DFT results

orthorhombic Sr3GeO [Imma] by HSE → volume 25.8 Å³ per atom [experiment: Sr3GeO (Pnma): volume 25.73 Å³/atom (diffraction)]
orthorhombic magnesium zinc oxide (Mg3ZnO4) [Pmmm], [010] axis strained uniaxially by -2% by LDA → volume 9.0 Å³ per atom